Calculated properties

We ran HSE on the Ag1 Mg1 Y2(110) surface (No. 123) (10.4 Å slab) and found that its density of states N(E) averaged over approximately E$_{F}$ ± 0.2 eV is 0.804 states/eV per atom. We ran GGA-PBEsol on the (100) surface of YCo2Si2 (I4/mmm) (11.5 Å film) and found that its density of states N(E) averaged over approximately E$_{F}$ ± 0.2 eV is 0.751 states/eV per atom. We ran HLE17 on a neutral As monovacancy in Al4 As1 P2 Sb1 (No. 38) (32-site supercell) and found that its calculated width of the largest electronic gap close to E$_{F}$ is 0.505 eV and its calculated gap between the highest occupied and lowest unoccupied levels is 0.505 eV. When L12 FePd3 (Pm-3m) is calculated with BEEF-vdW, the density of states N(E) averaged over approximately E$_{F}$ ± 0.4 eV is 1.065 states/eV per atom, the near-E$_{F}$ spin polarization is -56.62 % and the largest local magnetic moment (spin contribution) is 3.305 μ_B. Measurements on FePd3 (Pm-3m) find an ordered moment of 2.73 μB (ordered AuCu3 type, for Fe). When H substituting for O (site 4 of 6) in O8 P2 W1 (No. 2) (sublattice concentration 1/32) is calculated with r2SCAN+rVV10, the cell length a is 5.200 angstrom, the b lattice parameter is 6.893 angstrom, the c-axis length is 8.135 angstrom, the average distance from the dopant site to its 2 nearest neighbors is 1.736 angstrom and the lattice volume change on a per-atom basis is 1.084 %. We ran r²SCAN on Te substituting for In in ZB indium arsenide (sublattice concentration 1/16) (remark: doubtful) and found that its substitution energy E$_{sub}$ is 3.00 eV. When B substituting for Te in A15 Nb$_{3}$Te (sublattice concentration 1/8) is calculated with r2SCAN+SOC, the substitution energy E$_{sub}$ is 1.53 eV. We ran GGA-PBEsol on the (110) face of Al$_{2}$O$_{3}$ (alumina) (No. 15) (9.3 Å slab) and found that its surface energy per unit area is 1.32 J/m^2. In the lab, Al2O3 (phase not stated) shows a mean surface energy of 0.905 J/m² (face). When the (10-10) surface of TaIrCo (P63/mmc) (7.3 Å film) is calculated with vdW-DF-cx, the work function Φ is 3.89 eV. When the (101) surface of Ta3B2 (P4/mbm) (7.2 Å film) is calculated with HSE12s (remark: doubtful: it includes the strain energy of another functional's geometry), the surface energy per unit area is 4.02 J/m^2. When S substituting for Te (site 3 of 3) in Sb3 Te4 Y8 (No. 12) (sublattice concentration 1/8) is calculated with HSE, the density of states N(E) averaged over approximately E$_{F}$ ± 0.4 eV is 0.379 states/eV per atom. We ran r²SCAN on Rh1 Sn1 Zr1 (No. 190) and found that its density of states N(E) averaged over approximately E$_{F}$ ± 0.4 eV is 0.360 states/eV per atom. We ran HSE on the Al1 Au2 La2(100) surface (No. 127) (11.8 Å slab) (remark: doubtful: it includes the strain energy of another functional's geometry) and found that its surface energy per unit area is 1.06 J/m^2. We ran HSE on the scheelite-type scandium vanadate(001) surface (7.9 Å slab) and found that its average distance from each atom to its closest neighbor is 1.773 angstrom, its film thickness (nucleus to nucleus) is 7.105 angstrom and its smallest interatomic separation is 1.677 angstrom. We ran SevenNet-0 (machine-learned potential) on Be substituting for Co in full-Heusler MnCo$_{2}$Al (sublattice concentration 1/16) and found that its substitution energy E$_{sub}$ is 0.58 eV. When CaB2SnO6 (R-3) is calculated with HSE, the calculated energy gap is 5.90 eV. When Nb1 Pd3 (No. 194) is calculated with r²SCAN, the bulk elastic modulus is 214 GPa. When Cd3 S3 Te1 Zn1 (No. 1) is calculated with SevenNet-l3i5 (machine-learned potential), the average volume per atom is 27.0 Å3/atom. When Heusler VCo$_{2}$Ga is calculated with r²SCAN, the density of states N(E) averaged over approximately E$_{F}$ ± 0.4 eV is 0.364 states/eV per atom and the largest local magnetic moment (spin contribution) is 1.113 μ_B. When Co2 Eu1 Si2 (No. 139) is calculated with r²SCAN, the transverse elastic wave velocity in the polycrystal is 3.533 km s⁻¹ and the Debye temperature Θ$_{D}$ from the average sound velocity is 467.7 K. Experiment gives it a Debye temperature of 332 K (single crystal, calorimetric, low-temperature specific heat). We ran HSE on the B1 Rh6 Ti2(111) surface (No. 225) (18.0 Å slab) and found that its density of states N(E) averaged over approximately E$_{F}$ ± 0.2 eV is 0.561 states/eV per atom. When the Ba2 Ge1 Sn1(010) surface (No. 38) (5.2 Å slab) is calculated with MGGAC, the calculated minimum direct band gap is 0.178 eV. When the Cu1 Ge2 Pd1 Sr1(100) surface (No. 119) (4.3 Å slab) is calculated with r²SCAN, the work function Φ is 3.54 eV. We ran mBEEF on the (10-10) surface of Rb2NaRhCl6 (P-3m1) (12.0 Å film) and found that its ionization potential (IP) is 5.94 eV. When Al1 Fe1 H6 Na1 (No. 149) is calculated with HSE, the calculated width of the largest electronic gap close to E$_{F}$ is 3.508 eV and the calculated gap between the highest occupied and lowest unoccupied levels is 3.508 eV. We ran HSE on In1 La2 Rh4 Sn3 (No. 115) and found that its density of states N(E) averaged over approximately E$_{F}$ ± 0.4 eV is 0.551 states/eV per atom. When the Cu2 S1 Se3 Si1 Zn1(010) surface (No. 8) (15.4 Å slab) is calculated with r2SCAN+rVV10, the ionization potential (IP) is 5.47 eV. We ran HSE03 on the Ag1 Pd2 Zr1(110) surface (No. 123) (9.7 Å slab) (remark: doubtful: it includes the strain energy of another functional's geometry) and found that its surface energy per unit area is 1.31 J/m^2. We ran r²SCAN on the Cu1 Ge2 La1 Rh1(100) surface (No. 119) (8.4 Å slab) and found that its average distance from each atom to its closest neighbor is 2.533 angstrom, its film thickness (nucleus to nucleus) is 6.790 angstrom and its smallest interatomic separation is 2.413 angstrom. We ran HSE on Ca1 Ge2 Pd1 Pt1 (No. 119) and found that its density of states N(E) averaged over approximately E$_{F}$ ± 0.4 eV is 0.402 states/eV per atom. We ran LDA on Cr substituting for Si (site 1 of 2) in SiSe$_{2}$ (silicon diselenide) (No. 14) (sublattice concentration 1/8) and found that its substitution energy E$_{sub}$ is 1.35 eV. We ran r2SCAN+rVV10 on Mo2V2Se7Te (Cm) and found that its density of states N(E) averaged over approximately E$_{F}$ ± 0.4 eV is 0.161 states/eV per atom, its near-E$_{F}$ spin polarization is 2.79 % and its largest local magnetic moment (spin contribution) is 1.210 μ_B.